We ran DFT (PBE) on AlInAsSb in R3m (in the unit cell of InGaAsSb) (remark: doubtful) and found that its shear modulus (Hill average) is 25.49 GPa, its Young's modulus (Hill average) is 65.10 GPa, its elastic constant C11 is 87.29 GPa, its elastic constant C12 is 33.40 GPa, its elastic constant C13 is 25.18 GPa and its elastic constant C33 is 95.39 GPa. When In5PAs2Sb2 in R3m is calculated with PET-MAD-S 1.6 (machine-learned potential), the shear modulus (Hill average) is 23.28 GPa, the Young's modulus (Hill average) is 60.65 GPa, the elastic constant C11 is 85.39 GPa, the elastic constant C12 is 34.89 GPa, the elastic constant C13 is 31.02 GPa and the elastic constant C33 is 97.02 GPa. We ran PET-OMat-S (machine-learned potential) on VNbTaHfO8 in Cmm2 and found that its shear modulus (Hill average) is 84.71 GPa, its Young's modulus (Hill average) is 222.1 GPa, its Poisson's ratio (Hill average) is 0.311, its longitudinal speed of sound in a polycrystal is 6.571 km/s, its transverse speed of sound in a polycrystal is 3.442 km/s and its elastic Debye temperature is 497.7 K. As measured, unstrained AlAs (F-43m) has a shear modulus of 42.4 GPa and a Young's modulus of 116 GPa. We ran PBE+D4 on wurtzite AlAs in P63mc (in the unit cell of GaAs) and found that its shear modulus (Hill average) is 38.93 GPa, its Young's modulus (Hill average) is 99.39 GPa, its elastic constant C11 is 131.9 GPa, its elastic constant C12 is 52.31 GPa and its elastic constant C13 is 36.64 GPa. When CuAlO2 in P3m1 is calculated with MACE-MPA-0 (machine-learned potential), the shear modulus (Hill average) is 35.99 GPa, the Young's modulus (Hill average) is 95.57 GPa, the elastic constant C11 is 192.4 GPa, the elastic constant C12 is 94.47 GPa, the elastic constant C13 is 53.66 GPa and the elastic constant C33 is 103.9 GPa. We ran optB88-vdW on delafossite ScAgO2 in R-3m and found that its shear modulus (Hill average) is 35.01 GPa, its Young's modulus (Hill average) is 96.35 GPa, its elastic constant C11 is 207.7 GPa, its elastic constant C12 is 66.60 GPa and its elastic constant C13 is 78.03 GPa. We ran DFT (PBEsol) on ScInN2 in C2/m and found that its shear modulus (Hill average) is 115.0 GPa, its Young's modulus (Hill average) is 288.3 GPa, its Poisson's ratio (Hill average) is 0.253, its longitudinal speed of sound in a polycrystal is 7.293 km/s and its transverse speed of sound in a polycrystal is 4.191 km/s. In the lab, unstrained PbS (Fm-3m) shows a shear modulus of 31.9 GPa (295 K, Voigt-Reuss-Hill average of measured elastic constants) and a C44 of 24.8 GPa (300 K). In the lab, unstrained PbS (cubic, Fm-3m) shows a C12 of 29.8 GPa. In the lab, unstrained PbS (rock salt, Fm-3m) shows a Young's modulus of 70.2 GPa (ultrasonic sound velocity) and a C11 of 127 GPa (300 K). We ran rev-vdW-DF2 on PbS in Fm-3m (on the lattice of PbSe) and found that its shear modulus (Hill average) is 25.78 GPa, its Young's modulus (Hill average) is 62.18 GPa, its elastic constant C11 is 85.39 GPa, its elastic constant C12 is 10.18 GPa and its elastic constant C44 is 19.94 GPa. When NbZrN2 in P4/mmm is calculated with MACE-MPA-0 (machine-learned potential), the shear modulus (Hill average) is 94.56 GPa, the Young's modulus (Hill average) is 256.0 GPa, the elastic constant C11 is 406.0 GPa, the elastic constant C12 is 290.2 GPa, the elastic constant C13 is 171.9 GPa and the elastic constant C33 is 545.8 GPa. We ran PET-OMat-S (machine-learned potential) on Fe7Ni in C2/m and found that its shear modulus (Hill average) is 73.95 GPa and its Young's modulus (Hill average) is 188.6 GPa. We ran PET-MAD-S 1.6 (machine-learned potential) on Ge3C in P-4m2 and found that its shear modulus (Hill average) is 61.04 GPa, its Young's modulus (Hill average) is 153.0 GPa, its elastic constant C11 is 176.5 GPa, its elastic constant C12 is 54.72 GPa, its elastic constant C13 is 71.98 GPa and its elastic constant C33 is 180.7 GPa. We ran MACE-MPA-0 (machine-learned potential) on FeCo2Ni4Ag in Pmm2 and found that its shear modulus (Hill average) is 81.15 GPa, its Young's modulus (Hill average) is 211.3 GPa, its Poisson's ratio (Hill average) is 0.302, its longitudinal speed of sound in a polycrystal is 5.652 km/s, its transverse speed of sound in a polycrystal is 3.010 km/s and its elastic Debye temperature is 437.7 K. When ZrLi5NAs2 in P4/mmm is calculated with MACE-MPA-0 (machine-learned potential), the shear modulus (Hill average) is 40.80 GPa, the Young's modulus (Hill average) is 101.0 GPa, the elastic constant C11 is 112.0 GPa, the elastic constant C12 is 29.08 GPa, the elastic constant C13 is 30.44 GPa and the elastic constant C33 is 191.2 GPa. When Pt3Co2Fe2 in I4mm is calculated with PET-OMat-S (machine-learned potential), the shear modulus (Hill average) is 75.16 GPa, the Young's modulus (Hill average) is 199.5 GPa, the elastic constant C11 is 305.7 GPa, the elastic constant C12 is 99.41 GPa, the elastic constant C13 is 166.4 GPa and the elastic constant C33 is 258.4 GPa. When Hf4Ge3Sn in R3m is calculated with PET-MAD-S 1.6 (machine-learned potential) (remark: doubtful: it relaxed to a cell whose proportions differ from the given one's by over 8%), the shear modulus (Hill average) is 38.68 GPa, the Young's modulus (Hill average) is 103.9 GPa, the elastic constant C11 is 134.3 GPa, the elastic constant C12 is 87.80 GPa, the elastic constant C13 is 100.7 GPa and the elastic constant C33 is 150.4 GPa. In experiments on BN (cubic, F-43m), the shear modulus is 409 GPa. In experiments on BN (h-BN, P63/mmc), the Young's modulus is 84 GPa (ceramic, 298 K). We ran SevenNet-l3i5 (machine-learned potential) on w-BN and found that its shear modulus (Hill average) is 277.7 GPa, its Young's modulus (Hill average) is 669.7 GPa, its elastic constant C11 is 800.6 GPa, its elastic constant C12 is 250.5 GPa, its elastic constant C13 is 123.3 GPa and its elastic constant C33 is 824.7 GPa. We ran PET-MAD-S 1.6 (machine-learned potential) on Nb2CSi in R-3m and found that its shear modulus (Hill average) is 83.23 GPa, its Young's modulus (Hill average) is 218.9 GPa, its elastic constant C11 is 287.2 GPa, its elastic constant C12 is 125.5 GPa, its elastic constant C13 is 163.4 GPa and its elastic constant C33 is 303.3 GPa. We ran PET-OMat-S (machine-learned potential) on NbGaCu4O8 in I-4m2 and found that its shear modulus (Hill average) is 33.49 GPa, its Young's modulus (Hill average) is 86.65 GPa, its elastic constant C11 is 248.6 GPa, its elastic constant C12 is 99.02 GPa, its elastic constant C13 is 48.34 GPa and its elastic constant C33 is 38.07 GPa. When Ni6TaGeSi in P-6 is calculated with MACE-MPA-0 (machine-learned potential), the shear modulus (Hill average) is 53.34 GPa, the Young's modulus (Hill average) is 146.0 GPa, the elastic constant C11 is 282.6 GPa, the elastic constant C12 is 170.6 GPa, the elastic constant C13 is 139.3 GPa and the elastic constant C33 is 223.8 GPa. When AlGaP2 in R3m is calculated with DFT (PBEsol), the shear modulus (Hill average) is 46.95 GPa, the Young's modulus (Hill average) is 117.3 GPa, the elastic constant C11 is 145.5 GPa, the elastic constant C12 is 46.49 GPa and the elastic constant C13 is 34.47 GPa. When Al3TiO6 in R3 is calculated with MACE-MPA-0 (machine-learned potential), the shear modulus (Hill average) is 110.8 GPa, the Young's modulus (Hill average) is 283.7 GPa, the elastic constant C11 is 408.2 GPa, the elastic constant C12 is 168.8 GPa, the elastic constant C13 is 119.2 GPa and the elastic constant C33 is 327.0 GPa. We ran Stillinger-Weber (force field) on HgZnSeTe in R3m and found that its shear modulus (Hill average) is 19.13 GPa, its Young's modulus (Hill average) is 51.46 GPa, its elastic constant C11 is 77.23 GPa, its elastic constant C12 is 41.54 GPa, its elastic constant C13 is 42.49 GPa and its elastic constant C33 is 94.39 GPa. When Al3In2PSb4 in R3m is calculated with PET-OMat-S (machine-learned potential), the shear modulus (Hill average) is 22.89 GPa, the Young's modulus (Hill average) is 58.92 GPa, the elastic constant C11 is 78.52 GPa, the elastic constant C12 is 30.76 GPa, the elastic constant C13 is 26.01 GPa and the elastic constant C33 is 92.53 GPa. Experimentally, ScAlO3 (perovskite, Pnma) has a shear modulus of 140 GPa (isotropic aggregate) and a longitudinal speed of sound of 10.08 km/s (isotropic aggregate). We ran rigid-ion Morse (force field) on ScAlO3 in R3 (R3 order with 62% unlike pairs) and found that its shear modulus (Hill average) is 97.58 GPa, its Young's modulus (Hill average) is 256.8 GPa, its highest zone-centre vibration of the computed cell is 862.8 cm⁻¹, its energy relative to the R32 order with 75% unlike pairs is -10.18 meV/atom, its Poisson's ratio (Hill average) is 0.316 and its longitudinal speed of sound in a polycrystal is 9.589 km/s.